First-principles data

Formula & Symmetry & System & Method & Remark & Result & lab value \\
\hline
WO$_{3}$ (tungstic oxide) & Pm$\bar{3}$m, #221 & +2.4% [111] uniaxial strain, lateral dimensions fixed & r2SCAN & without LO-TO splitting & maximum zone-center phonon frequency (no LO-TO splitting) 575 1/cm & - \\
copper tantalum oxide (CuTaO$_{3}$) & R$\bar{3}$c, #167 & - & PBEsol & - & frequency of the highest optical mode at Γ in the computed cell 831.7 1/cm & - \\
rhombohedral germanium monotelluride & - & - & PET-OMat-S (machine-learned potential) & - & bulk modulus B 29 GPa & bulk modulus = 36.7 GPa (resonant ultrasound spectroscopy at room temperature) \\
lead zirconium titanium oxide (Pb$_{3}$ZrTi$_{2}$O$_{9}$) & P4mm, #99 & - & PBE & - & hole eff. mass (directional harmonic avg.) 0.509 m_0 & - \\
iron nickel boride (FeNiB) & Ima2, #46 & biaxial ε$_{∥}$ = +3.6%, (001) plane & PBE & - & DOS within ~0.2 eV of E$_{F}$ 0.691 states/eV per atom; spin polarisation near the Fermi level -47.84 %; largest local spin magnetic moment μ$_{spin}$ 2.218 μB; E$_{strain}$ 23.09 meV/atom; mean biaxial stress (tension positive) 11.81 GPa & - \\
Fe3CoB4 & Pm & - & PET-OMat-S (machine-learned potential) & - & bulk modulus B 262 GPa & - \\
cobalt palladium germanide (CoPdGe$_{2}$) & P2$_{1}$, #4 & - & PBE & - & average distance from the Co site to its 13 nearest neighbors 2.792 Å & - \\
ZrCl$_{4}$ (zirconium(IV) chloride) & P2/c, #13 & - & GLLB-SC & doubtful & hole eff. mass (directional harmonic avg.) 1.990 m_0 & - \\
Zn8Se7Te & R3m & - & PBEsol & - & formation enthalpy -0.62 eV/atom & - \\
Ag2CuAl & P3m1 & -1.6% uniaxial strain along [11-20] & PBE+D3 & - & DOS within ~0.2 eV of E$_{F}$ 0.202 states/eV per atom & - \\
PtCu5 & Cmmm & +1% uniaxial strain along [001] & PET-OMAD-S (machine-learned potential) & - & E$_{strain}$ 0.349 meV/atom; uniaxial stress (tension positive) 0.925 GPa & - \\
CdTe (cadmium telluride) & P6$_{3}$/mmc, #194 & - & MS2 & - & ⟨v$_{F}$⟩ 4.522 10⁵ m/s & - \\
ordered In$_{0.5}$Al$_{0.5}$N & P4/mmm, #123 & - & PBEsol & - & density 6.580 g/cc; average nearest-neighbor distance ⟨d$_{NN}$⟩ 2.204 Å; unit-cell parameter a 3.118 Å; lattice constant c 4.409 Å; average distance from the In site to its 6 nearest neighbors 2.205 Å & - \\
HgTe & P3221 & +0.75% biaxial strain in the (0001) plane & r2SCAN & - & lowest zone-center optical phonon frequency (negative if imaginary) 21.17 1/cm & - \\
AlSe & - & sheet, +1.5% uniaxial strain along a shortest lattice vector & r2SCAN & - & theoretical direct gap E$_{g}$,dir 2.827 eV & - \\
Tl$_{3}$AsS$_{3}$ & R3m, #160 & sheared by +6.75% between the [0001] and [11$\bar{2}$0] axes & GLLB-SC & - & conduction-band effective mass 0.38 m_0 & - \\